DFT results

W2Zr3 in I4/mmm, #139 by r2SCAN -> density of states within about 0.2 eV of the Fermi energy 1.379 states/eV per atom
Ga4Pd4NbZr3 in Cm, #8 by PBEsol -> heat of formation -0.61 eV atom⁻¹
AlGaMgSeS2Te in P1, #1, -1.6% biaxial strain in the (001) plane by HSE12 -> calculated bandgap energy 3.26 eV
Cs2SbOF5 in I4mm, #107 by SevenNet-l3i5 (machine-learned potential) (remark: without LO-TO splitting) -> top zone-centre optical mode 774 cm^-1
SnCd2SiSb4 in I-4, #82 by r2SCAN (remark: doubtful: the gap is so narrow that the bands may be inverted) -> orientationally averaged effective hole mass (harmonic average) 0.054 m_e
AlPd2Mg2 in Immm, #71, +1% uniaxial strain along [001] by LAK -> density of states within about 0.2 eV of the Fermi energy 0.360 states/eV per atom
ordered Rb0.5Li0.5Cl in P4/nmm, #129 by r2SCAN -> lowest optical phonon frequency at Γ (imaginary shown as negative) 40.47 cm^-1, one-third of the trace of the high-frequency dielectric tensor 2.441, direction-averaged n(0) 1.562, optical birefringence (extraordinary minus ordinary) -0.016
Al3B2As5 in Imm2, #44, +1.5% biaxial strain in the (100) plane by PBEsol -> mean atomic volume 19.2 Å^3/atom
ZnB2O4 in C2/c, #15 by HISS -> bulk modulus K 112 GPa
HfAsN in P4/nmm, #129 by TPSS -> density of states within about 0.2 eV of the Fermi energy 0.119 states/eV per atom
Re3S3SeTe2 in Cm, #8 by HSE06+D3(BJ) -> calculated bandgap energy 0.45 eV
NiIrTa in Imm2, #44 by SOGGA (remark: doubtful: it includes the strain energy of another functional's geometry) -> heat of formation -0.42 eV atom⁻¹
Mn2NbZr in P4/mmm, #123 by PBEsol+DMFT -> largest screened d-shell local moment in the paramagnetic phase 0.372 μB, largest instantaneous d-shell magnetic moment 1.932 μB, effective mass enhancement 1.428
In2Rh in Fm-3m, #225, on the lattice of AuIn2 by rSCAN -> density of states within about 0.2 eV of the Fermi energy 0.560 states/eV per atom, mean magnitude of the group velocity on the Fermi surface 7.982 10⁵ m/s
Cs5HBrF3 in Cm, #8 by r2SCAN -> mass density 4.132 g/cc, nearest-neighbor distance averaged over all atoms 3.025 angstrom, lattice parameter along the a axis 14.51 angstrom, b-axis length 4.436 angstrom, lattice constant c 11.39 angstrom, β (conventional cell) 118.4 °
YRbTe2 in P63/mmc, #194 by r2SCAN (remark: without LO-TO splitting) -> top zone-centre optical mode 191 cm^-1
Cr2LaSi2C in P4/mmm, #123 by r2SCAN -> mean atomic volume 14.5 Å^3/atom
Pd3MgO6 in Cmmm by PBEsol -> mean atomic volume 10.9 Å^3/atom
PdNiIn in P4/nmm by r2SCAN -> mass density 9.758 g/cc, nearest-neighbor distance averaged over all atoms 2.659 angstrom, lattice parameter along the a axis 3.862 angstrom, lattice constant c 6.389 angstrom, average In-site bond length (9 nearest neighbors) 2.690 angstrom
AuPdZr4 in P4/mmm, #123 by HSE06 -> mean atomic volume 20.5 Å^3/atom
NiWO4 in P2/c by PBEsol+DMFT (remark: not the ground state) -> largest screened d-shell local moment in the paramagnetic phase 1.837 μB, largest instantaneous d-shell magnetic moment 1.886 μB
ZnMg2O3 in C2/m, #12 by BEEF-vdW -> heat of formation -2.32 eV atom⁻¹
MgGeO3 in Cmcm, #63, on the lattice of MgSiO3 by LDA -> calculated bandgap energy 4.12 eV; vs observed: unstrained MgGeO3 (Pbca): optical gap 5.68 eV (polycrystal, 295 K, diffuse reflectance)
Cd3Mg2STe4 in R3m by PET-OMAD-S+D3(BJ) (machine-learned potential) (remark: without LO-TO splitting) -> top zone-centre optical mode 366 cm^-1